| compound | symmetry | system | functional | remark | result | measured |
|---|---|---|---|---|---|---|
| MgLa2O4 | I4/mmm | +1.6% biaxial strain in the (001) plane, other dimensions held | r²SCAN | doubtful | reciprocal of the direction-averaged inverse hole effective mass 1.899 m₀ | - |
| MgCdZnO3 | P3m1 | - | PET-OMAD-S (machine-learned potential) | - | lowest optical phonon frequency at Γ (imaginary shown as negative) 58.60 cm^-1 | - |
| AgCu2Au | P3m1 | -2.4% biaxial strain in the (10-10) plane | PET-MAD-S 1.6 (machine-learned potential) | - | average volume per atom 14.5 A^3/atom | - |
| MnCoPtPd | Pmm2 | -1.5% uniaxial strain along [100] | GGA-PBE | - | unit cell dimension a 2.709 angstrom; b-axis length 3.732 angstrom; c lattice constant 5.481 angstrom; mass density 12.45 g/cc; avg. NN distance rNN 2.670 angstrom; minimum first-shell distance around Mn 2.691 angstrom | - |
| TiCoAl2 | Fm-3m | - | r²SCAN | without LO-TO splitting | highest phonon wavenumber at q = 0 (without LO–TO splitting) 367 cm^-1 | - |
| TaCrP8 | C2 | +1% biaxial strain in the (001) plane | GGA-PBEsol | - | unit cell dimension a 5.319 angstrom; b-axis length 11.12 angstrom; c lattice constant 5.791 angstrom; mass density 4.988 g/cc; avg. NN distance rNN 2.247 angstrom; minimum first-shell distance around P 2.201 angstrom | - |
| ordered SnSe0.5Te0.5 | P4/mmm | +2.25% biaxial strain in the (100) plane, other dimensions held | r²SCAN+rVV10 | - | theoretical energy band gap 0.00 eV | - |
| TiZr2S6 | - | 2D sheet, -1.2% uniaxial strain in its plane, at right angles to a shortest lattice vector | GGA-PBEsol | - | in-plane transverse strain 0.244 % | - |
| Mo3P (trimolybdenum phosphide) | I-42m | +1% biaxial strain in the (001) plane | GGA-PBE | - | unit cell dimension a 9.932 angstrom; c lattice constant 4.802 angstrom; mass density 8.942 g/cc; avg. NN distance rNN 2.480 angstrom; minimum first-shell distance around Mo 2.456 angstrom; longest center-to-vertex distance in the Mo coordination polyhedron 3.225 angstrom | unstrained Mo3P (tetragonal, I-42m): density 9.14 g/cm³; unstrained Mo3P (α-V3S type, I-42m): a = 9.794, c = 4.827 Å |
| cubic rubidium germanium triiodide | - | at 1 GPa | CHGNet 0.3.0 (machine-learned potential) | - | average volume per atom 41.2 A^3/atom | RbGeI3 (Pm-3m) at ambient pressure: volume 43.07 Å³/atom (diffraction) |
| In4GaPAs4 | I-4m2 | - | GGA-PBE | - | average volume per atom 28.0 A^3/atom | - |
| LaRu2Ge2 | I4/mmm | +2% biaxial strain in the (110) plane | SCAN | - | density of states N(E) averaged over approximately EF ± 0.2 eV 0.448 states/eV per atom | - |